{"formula": "MoReSe4", "sg": "P-6m2", "xc": "PBE+D3(BJ)", "a [Å]": 3.256, "unit-cell parameter c [Å]": 12.64, "mass density [g/cm^3]": 8.558, "mean nearest-neighbour distance [Å]": 2.525}
{"formula": "CaGa2HfO6", "sg": "No. 148", "case": "at 3 GPa", "xc": "DFT (r2SCAN)", "a [Å]": 5.204, "unit-cell parameter c [Å]": 16.31, "mass density [g/cm^3]": 5.913, "mean nearest-neighbour distance [Å]": 1.981, "avg. NN distance at the Hf site (6 neighbors) [Å]": 2.076}
{"formula": "Ni2Si2O7", "sg": "C2/m", "xc": "PBE+U", "a [Å]": 5.860, "unit-cell edge length b [Å]": 8.547, "unit-cell parameter c [Å]": 4.786, "β angle of the conventional unit cell [°]": 99.90}
{"formula": "Sr2VNbO6", "sg": "No. 123", "xc": "DFT (PBE)", "a [Å]": 5.629, "unit-cell parameter c [Å]": 3.983, "mass density [g/cm^3]": 5.461, "mean nearest-neighbour distance [Å]": 2.152, "smallest first-neighbour distance of vanadium [Å]": 1.992, "longest center-to-vertex distance in the V coordination polyhedron [Å]": 1.996}
{"formula": "GaAl4P4As", "sg": "No. 160", "xc": "DFT (r2SCAN)", "a [Å]": 3.898, "unit-cell parameter c [Å]": 47.75, "mass density [g/cm^3]": 2.984, "mean nearest-neighbour distance [Å]": 2.376, "smallest first-neighbour distance of phosphorus [Å]": 2.368, "longest center-to-vertex distance in the P coordination polyhedron [Å]": 2.382}
{"formula": "HfPtS4", "sg": "No. 10", "case": "-2.4% biaxial strain in the (100) plane", "xc": "rev-vdW-DF2", "a [Å]": 5.861, "unit-cell edge length b [Å]": 3.516, "unit-cell parameter c [Å]": 5.753, "mass density [g/cm^3]": 7.032, "mean nearest-neighbour distance [Å]": 2.443, "smallest first-neighbour distance of hafnium [Å]": 2.522}
{"formula": "Ti2NbVO8", "sg": "No. 71", "case": "-1.6% biaxial strain in the (010) plane", "xc": "DFT (PBEsol)", "a [Å]": 5.802, "unit-cell edge length b [Å]": 6.565, "unit-cell parameter c [Å]": 6.483, "mass density [g/cm^3]": 4.944, "mean nearest-neighbour distance [Å]": 1.937, "smallest first-neighbour distance of titanium [Å]": 1.929}
{"formula": "Cs3ZnBr5", "sg": "No. 140", "case": "-1.5% biaxial strain in the (001) plane", "xc": "DFT (r2SCAN)", "a [Å]": 9.527, "unit-cell parameter c [Å]": 15.46, "mass density [g/cm^3]": 4.089, "mean nearest-neighbour distance [Å]": 2.962, "smallest first-neighbour distance of bromine [Å]": 2.410, "longest center-to-vertex distance in the Br coordination polyhedron [Å]": 3.864, "observed": "unstrained Cs3ZnBr5 (I4/mcm): a = 9.633, c = 15.141 Å (X-ray diffraction)"}
{"formula": "EuNi9Sn2", "sg": "P4/mbm", "xc": "PBE+U", "a [Å]": 8.227, "unit-cell parameter c [Å]": 4.925}
{"formula": "BaZrSi3O9", "sg": "P-6c2", "xc": "DFT (PBE)", "a [Å]": 6.847, "unit-cell parameter c [Å]": 10.14, "mass density [g/cm^3]": 3.684, "mean nearest-neighbour distance [Å]": 1.751, "smallest first-neighbour distance of oxygen [Å]": 1.626, "longest center-to-vertex distance in the O coordination polyhedron [Å]": 1.659, "observed": "a = 6.755, c = 9.98 Å (benitoite structure, X-ray powder diffraction), density 3.82 g/cm³ (bazirite, natural mineral)"}
{"formula": "ordered Ge0.5Si0.5O2", "sg": "No. 109", "case": "-0.5% uniaxial strain along [110]", "xc": "DFT (PBEsol)", "a [Å]": 6.088, "unit-cell parameter c [Å]": 5.580, "mass density [g/cm^3]": 5.290, "mean nearest-neighbour distance [Å]": 1.791, "smallest first-neighbour distance of silicon [Å]": 1.767, "longest center-to-vertex distance in the Si coordination polyhedron [Å]": 1.857}
{"formula": "Ga6P5As", "sg": "Cm", "xc": "DFT (PBE)", "a [Å]": 13.16, "unit-cell edge length b [Å]": 3.918, "unit-cell parameter c [Å]": 11.12, "mass density [g/cm^3]": 4.169, "mean nearest-neighbour distance [Å]": 2.334, "β angle of the conventional unit cell [°]": 115.7}
{"formula": "K2Mn9O19", "sg": "No. 12", "xc": "PBE+U", "a [Å]": 12.46, "unit-cell edge length b [Å]": 3.917, "unit-cell parameter c [Å]": 15.14, "β angle of the conventional unit cell [°]": 105.0}
{"formula": "CuPt-ordered In2PAs", "sg": "R3m", "case": "-1% biaxial strain in the (0001) plane", "xc": "DFT (PBEsol)", "a [Å]": 4.180, "unit-cell parameter c [Å]": 20.83, "mass density [g/cm^3]": 5.304, "mean nearest-neighbour distance [Å]": 2.557, "smallest first-neighbour distance of indium [Å]": 2.541, "longest center-to-vertex distance in the In coordination polyhedron [Å]": 2.624}
{"formula": "VCuCl2F", "sg": "No. 12", "xc": "DFT (r2SCAN)", "a [Å]": 8.002, "unit-cell edge length b [Å]": 6.834, "unit-cell parameter c [Å]": 6.739, "mass density [g/cm^3]": 3.814, "mean nearest-neighbour distance [Å]": 2.243, "β angle of the conventional unit cell [°]": 105.0}
{"formula": "Sr2TiN2Br2", "sg": "No. 139", "xc": "DFT (PBEsol)", "a [Å]": 4.100, "unit-cell parameter c [Å]": 16.25, "mass density [g/cm^3]": 4.997, "mean nearest-neighbour distance [Å]": 2.424, "smallest first-neighbour distance of strontium [Å]": 2.601, "longest center-to-vertex distance in the Sr coordination polyhedron [Å]": 2.601}
{"formula": "CaZn3O4", "sg": "Fmm2", "case": "I-42m order", "xc": "DFT (r2SCAN)", "a [Å]": 6.777, "unit-cell edge length b [Å]": 6.781, "unit-cell parameter c [Å]": 9.090, "mass density [g/cm^3]": 4.774, "mean nearest-neighbour distance [Å]": 2.010}
{"formula": "ordered PtGe0.25Si0.75", "sg": "No. 6", "case": "-0.5% uniaxial strain along [010]", "xc": "DFT (PBE)", "a [Å]": 5.724, "unit-cell edge length b [Å]": 3.630, "unit-cell parameter c [Å]": 6.060, "mass density [g/cm^3]": 12.36, "mean nearest-neighbour distance [Å]": 2.447, "smallest first-neighbour distance of platinum [Å]": 2.421}
{"formula": "Si8C3Ge5", "sg": "No. 8", "case": "+2.4% biaxial strain in the (001) plane", "xc": "DFT (PBEsol)", "a [Å]": 24.43, "unit-cell edge length b [Å]": 3.599, "unit-cell parameter c [Å]": 6.178, "mass density [g/cm^3]": 3.830, "mean nearest-neighbour distance [Å]": 2.139, "smallest first-neighbour distance of carbon [Å]": 1.921}
{"formula": "gamma′-Fe4C", "sg": "Pm-3m", "case": "spins ferromagnetic", "xc": "DFT (PBE)", "a [Å]": 3.765, "mass density [g/cm^3]": 7.323, "mean nearest-neighbour distance [Å]": 2.039}
{"formula": "DyMn4Ge8", "sg": "I4/mmm", "xc": "DFT (PBE)", "a [Å]": 8.848, "unit-cell parameter c [Å]": 5.266}
{"formula": "VWSi4", "sg": "No. 12", "case": "+1% uniaxial strain along [010]", "xc": "DFT (r2SCAN)", "a [Å]": 8.382, "unit-cell edge length b [Å]": 3.208, "unit-cell parameter c [Å]": 6.292, "mass density [g/cm^3]": 7.351, "mean nearest-neighbour distance [Å]": 2.564, "smallest first-neighbour distance of tungsten [Å]": 2.608}
{"formula": "OsIrSe4", "sg": "P2/m", "xc": "rVV10", "a [Å]": 5.311, "unit-cell edge length b [Å]": 3.694, "unit-cell parameter c [Å]": 6.489, "mass density [g/cm^3]": 9.109, "mean nearest-neighbour distance [Å]": 2.533, "β angle of the conventional unit cell [°]": 90.07}
{"formula": "Ta2NbRu3", "sg": "No. 123", "case": "-2% biaxial strain in the (001) plane", "xc": "DFT (PBE)", "a [Å]": 3.012, "unit-cell parameter c [Å]": 10.45, "mass density [g/cm^3]": 13.28, "mean nearest-neighbour distance [Å]": 2.710, "smallest first-neighbour distance of niobium [Å]": 2.844, "longest center-to-vertex distance in the Nb coordination polyhedron [Å]": 3.492}
{"formula": "AgCoTi2F11", "sg": "No. 12", "xc": "PBE+U", "a [Å]": 9.030, "unit-cell edge length b [Å]": 6.730, "unit-cell parameter c [Å]": 7.467, "β angle of the conventional unit cell [°]": 115.1}
{"formula": "Pt2MnGa", "sg": "No. 225", "xc": "DFT (PBEsol)", "a [Å]": 6.134, "mass density [g/cm^3]": 14.81, "mean nearest-neighbour distance [Å]": 2.656, "observed": "a = 6.16 Å (L21, 298 K)"}
{"formula": "Er2Mn3B6", "sg": "No. 65", "xc": "DFT (PBE)", "a [Å]": 7.415, "unit-cell edge length b [Å]": 8.949, "unit-cell parameter c [Å]": 3.542}
{"formula": "Mo2Co", "sg": "Fm-3m", "xc": "DFT (PBE)", "remark": "not the ground state", "a [Å]": 5.735, "mass density [g/cm^3]": 8.832, "mean nearest-neighbour distance [Å]": 2.483}
{"formula": "CdHgSSe", "sg": "No. 160", "case": "-3% biaxial strain in the (0001) plane", "xc": "DFT (PBEsol)", "a [Å]": 4.110, "unit-cell parameter c [Å]": 21.30, "mass density [g/cm^3]": 6.778, "mean nearest-neighbour distance [Å]": 2.538, "smallest first-neighbour distance of mercury [Å]": 2.542, "longest center-to-vertex distance in the Hg coordination polyhedron [Å]": 2.631}
{"formula": "BaHf2O5", "sg": "No. 12", "case": "+0.75% uniaxial strain along [010]", "xc": "DFT (PBEsol)", "a [Å]": 18.09, "unit-cell edge length b [Å]": 4.110, "unit-cell parameter c [Å]": 9.713, "mass density [g/cm^3]": 8.112, "mean nearest-neighbour distance [Å]": 2.084, "smallest first-neighbour distance of hafnium [Å]": 1.921}
{"formula": "hexagonal Mg2Ni", "sg": "No. 180", "case": "+1% biaxial strain in the (11-20) plane", "xc": "DFT (PBEsol)", "a [Å]": 5.171, "unit-cell parameter c [Å]": 13.20, "mass density [g/cm^3]": 3.525, "mean nearest-neighbour distance [Å]": 2.623, "smallest first-neighbour distance of nickel [Å]": 2.554, "longest center-to-vertex distance in the Ni coordination polyhedron [Å]": 2.672, "observed": "unstrained Mg2Ni (Mg2Ni type, P6222): density 3.46 g/cm³; unstrained Mg2Ni (P6222): a = 5.205, c = 13.236 Å"}
{"formula": "AgI", "sg": "P63mc", "case": "started as P63mc", "xc": "PBE+D3(BJ)", "a [Å]": 4.436, "unit-cell parameter c [Å]": 14.60, "mass density [g/cm^3]": 6.267, "mean nearest-neighbour distance [Å]": 2.876, "shortest Ag–X distance (X any atom) [Å]": 2.875, "observed": "AgI (cubic): density 5.67 g/cm³"}